Computed values

crystal & symmetry & case & theory & remark & result & experimental value \\
\hline
BiLa₃O₆ & Ia3̄ & - & r²SCAN & - & volume per atom 18.1 Å³ per atom & - \\
RbInO2 & R-3m & - & r²SCAN & - & density 6.22 g/cm3; decomposition energy (negative if stable) -53 meV atom⁻¹; cohesive energy (E_coh) 3.94 eV per atom & - \\
Ca₃Cu₂As₄O₁₆ & P1 & - & r²SCAN+U & - & shear modulus G 18 GPa; Young's modulus 48 GPa & - \\
Cu10In7 & C2/m & (021) surface & r²SCAN & - & surface energy γ 1.13 J/m^2 & - \\
Zr₃Hf₄N₈ & C2/m & - & r²SCAN & - & density 9.83 g/cm3; decomposition energy (negative if stable) 32 meV atom⁻¹; cohesive energy (E_coh) 7.28 eV per atom; DOS at the Fermi level 0.21 per eV per atom & - \\
thortveitite-type Ca2As2O7 & C2/m & - & HSE & - & computed energy band gap 5.76 eV & - \\
HfRb₂O₃ & Cmcm & gap: HSE06, wavelength: 589, thickness: 500 & r²SCAN & - & computed Kane parameter E_p for the transition across the lowest direct bandgap 0.01 eV & - \\
L21 AlTiCu₂(100) surface & - & - & r²SCAN & - & surface energy γ 2.14 J/m^2 & - \\
IrRhB & Pnma & - & r²SCAN & - & density 14.41 g/cm3; decomposition energy (negative if stable) 14 meV atom⁻¹; cohesive energy (E_coh) 6.53 eV per atom; DOS at the Fermi level 0.48 per eV per atom & - \\
Ga₂SiTe & I4̄2d & - & HSE & - & computed minimum direct band gap 1.59 eV; density 4.71 g/cm3; decomposition energy (negative if stable) 28 meV atom⁻¹ & - \\
SnInAgSe₄ & I4̄ & - & r²SCAN+rVV10 & - & compression modulus 30 GPa & - \\
CrZnLa₃S₇(101̄0) surface & P6₃ & - & r²SCAN & - & surface energy γ 0.76 J/m^2 & - \\
CaLa4Si3O13 & P63 & (0001) surface & r²SCAN & may be polar & surface energy γ 1.63 J/m^2 & - \\
WSnO₄ & Pna2₁ & - & r²SCAN & - & density 7.36 g/cm3; cohesive energy (E_coh) 5.79 eV per atom & - \\
Cu2ZnGeTeS3 & Cm & (010) surface & r²SCAN+rVV10 & - & surface energy γ 0.67 J/m^2 & - \\
NiY₂BaO₅ & Immm & - & HSE & - & computed minimum direct band gap 3.85 eV & band gap 2.3 eV (photoemission and inverse photoemission) \\
Ir₅La & P6/mmm & - & r²SCAN, for the best-conducting or the mean polarisation & - & lowest plasmon energy (best-conducting or mean polarization) 8.21 eV & - \\
Tm₂Sr₃Ge₃O₁₂ & Ia3̄d & - & r²SCAN & - & density 6.07 g/cm3; decomposition energy (negative if stable) -48 meV atom⁻¹ & - \\
MoFe2 Laves phase & P63/mmc & (21-30) surface & r²SCAN & - & work function Φ 4.10 eV & - \\
Na12Hg & Im-3 & - & r²SCAN & - & volume per atom 34.7 Å³ per atom & - \\
ordered CuTe₀.₅Se₁.₅ & Cc & - & r²SCAN & - & r2SCAN Boltzmann-transport lattice thermal conductivity κ_l along the best-conducting direction at room temperature 1.12 W/(m·K) & - \\
CaBa₂TeO₆ & Fm3̄m & - & r²SCANh & - & volume per atom 14.8 Å³ per atom & - \\
C₂Cl₄F₂ & C2/m & - & r²SCAN+D4 & - & compression modulus 8 GPa & - \\
CeIrGe3 & I4mm & - & r²SCAN & - & density 9.30 g/cm3; decomposition energy (negative if stable) -32 meV atom⁻¹; cohesive energy (E_coh) 5.28 eV per atom; DOS at the Fermi level 0.28 per eV per atom & - \\
Cu₃Te₂S & Cmcm & - & HSE & - & volume per atom 21.9 Å³ per atom & - \\
Al₃Ni₂Sc₅ & Cmcm & - & GGA-PBEsol & - & resistivity of a square wire of width 8 nm at room temperature 94.6 micro-ohm cm & - \\
VTaGeC & P3̄m1 & - & r²SCAN & - & compression modulus 205 GPa & - \\
Al₄SiO₈ & P1̄ & temperature: 600 & Boltzmann equation in r²SCAN & - & r²SCAN-calculated mean κ_ph at 600 K 7.7 W/(m·K); worst-direction phonon thermal conductivity k_ph at 600 K (Boltzmann transport, r2SCAN) 5.38 W/(m·K); max/min LTC anisotropy at 600 K (DFT-r2SCAN + BTE) 2.01; average phonon broadening relative to mode frequency at 600 K from the BTE with the r2SCAN functional 2.30 %; proportion of κ_L due to wave-like phonon tunnelling at 600 K (Boltzmann equation, r2SCAN) 18.00 % & - \\
GePo₂O₆ & P2₁/c & - & an optimally tuned hybrid (PBE-based, with a spin-orbit correction) & - & computed E_g^dir − E_g (optimally tuned hybrid) 0.06 eV & - \\
SnSr₄N₄ & P1̄ & - & r²SCAN & - & shear modulus G 34 GPa; Young's modulus 88 GPa & - \\
Al₃PtMg₃Ge₂ & P6̄2m & - & r²SCAN & - & density 5.23 g/cm3; decomposition energy (negative if stable) 6 meV atom⁻¹; cohesive energy (E_coh) 3.76 eV per atom; DOS at the Fermi level 0.18 per eV per atom & - \\
MgB₂ & I4₁/amd & - & r²SCAN+rVV10 & - & charge-current spin polarization P_j (majority spin positive) 0.00 %; Fermi velocity (RMS average) 10.16 10⁵ m/s; minimum plasma frequency over all directions 3.71 eV; ρ × λ 10.8 10⁻¹⁶ Ω m²; resistivity times electron mean free path along the axis where the product is smallest 8.1 10⁻¹⁶ Ω m²; worst-axis ρλ product 30.8 10⁻¹⁶ Ω m² & - \\